{"compound": "Zn2Rh3Mo(101)", "space_group": "P4/mmm, no. 123", "system": "film 8.2 angstroms in thickness", "method": "LDA", "work function [eV]": 4.66}
{"compound": "Pb3La5Se", "space_group": "P63/mcm, no. 193", "system": "Xe_i (q = 0) defect, 36-atom supercell, referenced to the pure elements", "method": "PBEsol", "formation energy [eV]": 3.88}
{"compound": "Pt8Te", "space_group": "I4/mmm, no. 139", "system": "V_Pt (q = 0) defect (next to 10 Pt and 2 Te), Pt-rich limit, 27-atom supercell", "method": "PBEsol", "formation energy [eV]": 0.28}
{"compound": "LaAsS(010)", "space_group": "Pnma, no. 62", "system": "film 9.8 angstroms in thickness", "method": "TASK", "remark": "doubtful", "work function [eV]": 3.79}
{"compound": "Ni5Si", "system": "(010) film, about 11 Å thick", "method": "PBEsol", "work function [eV]": 4.65}
{"compound": "Ga2In3P5", "space_group": "I-4m2, no. 119", "method": "HSE06", "lattice constant a [Å]": 5.706, "lattice constant b [Å]": 5.706, "lattice constant c [Å]": 28.79, "density [g/cm³]": 4.526, "mean distance to the nearest neighbour [Å]": 2.465, "mean distance from Ga to its 4 nearest neighbours [Å]": 2.404}
{"compound": "monoclinic Cu2SiS3", "space_group": "Cc, no. 9", "method": "PBEsol", "calculated widest gap near the Fermi level [eV]": 1.186, "calculated gap between filled and empty levels [eV]": 1.186, "experiment": "band gap = 2.56 eV (powder)"}
{"compound": "Cd2CsBO3Cl2", "space_group": "R32, no. 155", "method": "HSE06", "calculated band gap [eV]": 4.10}
{"compound": "PdCo(0001)", "space_group": "R-3m, no. 166", "system": "film 8.4 angstroms in thickness", "method": "MEAM (force field)", "surface energy [J/m²]": 1.43}
{"compound": "NbTa3P4", "space_group": "Pmm2, no. 25", "system": "V_P (q = 0) defect (site 3 of 4), 32-atom supercell", "method": "HSE12s", "density of states within about 0.4 eV of the Fermi level [states/eV per atom]": 0.226}
{"compound": "Cd3MgSe3Te(11-20)", "space_group": "P3m1, no. 156", "system": "film 10.9 angstroms in thickness", "method": "HISS", "ionization potential [eV]": 6.24}
{"compound": "TiHf5C3N3", "space_group": "P3m1, no. 156", "system": "B_N defect (site 2 of 3), 1/9 substitution", "method": "HSE06", "substitution energy [eV]": 1.89}
{"compound": "InCa3O", "space_group": "Pm-3m, no. 221", "system": "Na_Ca defect, dopant: Na, 16.7%", "method": "HSE06", "density of states within about 0.4 eV of the Fermi level [states/eV per atom]": 0.362}
{"compound": "Al2GaN3", "space_group": "Cc, no. 9", "method": "r2SCAN", "lattice constant a [Å]": 5.404, "lattice constant b [Å]": 9.360, "lattice constant c [Å]": 5.404, "density [g/cm³]": 4.271, "mean distance to the nearest neighbour [Å]": 1.896, "β of the conventional cell [°]": 109.5}
{"compound": "Co2CdF6(10-11)", "space_group": "P-31m, no. 162", "system": "film 13.2 angstroms in thickness", "method": "BLYP", "largest spin moment on one atom [μB]": 2.657}
{"compound": "ζ-Nb2O5", "system": "Zn_Nb defect, 1/8 substitution", "method": "r²SCAN+D3(BJ)-ATM", "calculated widest gap near the Fermi level [eV]": 1.702, "calculated gap between filled and empty levels [eV]": 0.523, "experiment": "undoped Nb2O5 (amorphous): band gap = 3.4 eV"}
{"compound": "AlGa3N3P", "space_group": "P3m1, no. 156", "system": "Al_Ga (q = 0) defect (site 2 of 6), 48-atom supercell, referenced to the pure elements", "method": "r²SCAN+D4", "formation energy [eV]": -0.85}
{"compound": "Cu2GeSeS2", "space_group": "Cc, no. 9", "method": "TM", "remark": "doubtful: it includes the strain energy of another functional's geometry", "energy of mixing from Cu2GeSe3 and Cu2GeS3 in the Cc structure [meV/atom]": 8.870}
{"compound": "Mo4SSe2Te5", "space_group": "Cm, no. 8", "method": "rVV10", "calculated widest gap near the Fermi level [eV]": 0.596, "calculated gap between filled and empty levels [eV]": 0.596}
{"compound": "Al5Co", "space_group": "P3m1, no. 156", "system": "N_i (q = 0) defect, Co-rich limit, 48-atom supercell", "method": "PBEsol", "formation energy [eV]": -0.65}
{"compound": "Zr3TiC2Sn2", "space_group": "P3m1, no. 156", "system": "Sn_Ti (q = 0) defect, 32-atom supercell, referenced to the pure elements", "method": "LDA", "remark": "doubtful: it includes the strain energy of another functional's geometry", "formation energy [eV]": 3.87}
{"compound": "RuWTi2(110)", "space_group": "P4/mmm, no. 123", "system": "film 8.7 angstroms in thickness", "method": "MS0", "calculated band gap [eV]": 0.00}
{"compound": "TiTaNbRu3", "space_group": "P4mm", "system": "(110) surface, 8.6 Å film", "method": "vdW-DF2", "remark": "doubtful", "density of states within about 0.2 eV of the Fermi level [states/eV per atom]": 0.912}
{"compound": "Hf4CuGa", "space_group": "P4/mcc", "system": "(101) surface, 8.1 Å film", "method": "BEEF-vdW", "work function [eV]": 3.86}
{"compound": "Bi2La7SbN2", "space_group": "I4/mmm, no. 139", "system": "O_i (q = 0) defect, 24-atom supercell, referenced to the pure elements", "method": "r2SCAN", "formation energy [eV]": -4.30}
{"compound": "AlBP2", "space_group": "Pmn21", "system": "(100) surface, 12.1 Å film", "method": "HSE06", "electron affinity [eV]": 3.68}
{"compound": "Ni4Pd3Pt", "space_group": "I4/mmm, no. 139", "method": "PET-OMat-S (machine-learned potential)", "remark": "without LO-TO splitting", "highest zone-center phonon frequency [cm⁻¹]": 238}
{"compound": "BiSn3LiTe5(11-20)", "space_group": "R3m, no. 160", "system": "film 8.8 angstroms in thickness", "method": "rev-vdW-DF2", "electron affinity [eV]": 4.11}
{"compound": "Al3Pd4Y", "space_group": "R-3m, no. 166", "system": "Ge_Al defect (7-fold site), 1/12 substitution", "method": "N12", "density of states within about 0.4 eV of the Fermi level [states/eV per atom]": 0.446}
{"compound": "MgMnHfSe4", "space_group": "Imma", "method": "BEEF-vdW", "remark": "doubtful: the average over energy may be far from the value at the Fermi level itself, and can even change the other way", "density of states within about 0.4 eV of the Fermi level [states/eV per atom]": 0.160}
{"compound": "BaH4O2Br2", "space_group": "C2/c, no. 15", "system": "V_H (q = 0) defect (site 2 of 2), 36-atom supercell", "method": "PBE0", "remark": "doubtful", "calculated widest gap near the Fermi level [eV]": 3.329}
{"compound": "Al2Nb3ZrC2", "space_group": "P3m1, no. 156", "method": "PBEsol", "volume [Å³ per atom]": 14.9}